{"compound": "PtSbI", "space_group": "Pmmn", "method": "r2SCAN+D3", "net magnetic moment [μB/atom]": 0.00}
{"compound": "ordered Mg0.5Cd0.5SnAs2 (211)", "space_group": "I-4, #82", "method": "r2SCAN", "surface energy [J/m2]": 0.69}
{"compound": "FeSi-type RuSi", "space_group": "P2_13, #198", "method": "HSE06", "calculated least direct gap [eV]": 0.83, "experiment": "band gap 0.31 eV (activated resistivity)"}
{"compound": "Cs2Ag3Cu3Ge8Si6S24", "space_group": "R3, #146", "method": "r2SCAN+rVV10", "volume [Å³/atom]": 22.4}
{"compound": "Cu9O10", "space_group": "P-1", "method": "r2SCAN+U+rVV10", "shear modulus [GPa]": 34, "Young's modulus [GPa]": 91}
{"compound": "Co4(HPO2Cl)(H2PO2)3Cl4·4H2O", "space_group": "P1, #1", "system": "scheme: MBD-FI, parts: layers", "method": "HSE06+TS (on r2SCAN+U+rVV10's structures)", "exfoliation energy in HSE06+TS [meV/Å²]": 10.4}
{"compound": "BeGaB3O7", "space_group": "Pnna, #52", "method": "HSE06", "net magnetic moment [μB/atom]": 0.00}
{"compound": "NiIn3", "space_group": "P4/nmm", "method": "r2SCAN", "net magnetic moment [μB/atom]": 0.00}
{"compound": "Yb2Ge2O7", "space_group": "Fd-3m, #227", "method": "HSE06", "calculated least direct gap [eV]": 4.72}
{"compound": "Cu7Se4", "space_group": "C2/m, #12", "method": "PET-MAD corrected by r2SCAN, by classical dynamics", "activation energy of Cu's diffusion in the perfect crystal, in dynamics under a potential corrected by DFT [eV]": 0.20, "log tracer diffusion coefficient of Cu (or its upper limit) at 600 K in the perfect crystal [log₁₀ of cm²/s]": -5.03}
{"compound": "Mg6TaSb2N9", "space_group": "C2/m, #12", "method": "r2SCAN", "shear modulus [GPa]": 137, "Young's modulus [GPa]": 326}
{"compound": "Cd2In2Se5", "space_group": "R3m, #160", "system": "spin-restricted", "method": "r2SCAN+rVV10", "density [g/cm³]": 5.67, "cohesive energy [eV/atom]": 3.06}
{"compound": "Zn2InAsTe2", "space_group": "P3m1, #156", "method": "r2SCAN+rVV10", "bulk modulus [GPa]": 54}
{"compound": "RbYHf2O6", "space_group": "P2_1/c, #14", "method": "r2SCAN+rVV10", "bulk modulus [GPa]": 114}
{"compound": "La3Tl2", "space_group": "P4_2/mnm, #136", "method": "r2SCAN", "remark": "the magnetic order is undecided", "net magnetic moment [μB/atom]": 0.41}
{"compound": "Y2Mn3Al9 (010)", "space_group": "Cmcm, #63", "method": "r2SCAN", "surface energy [J/m2]": 1.60}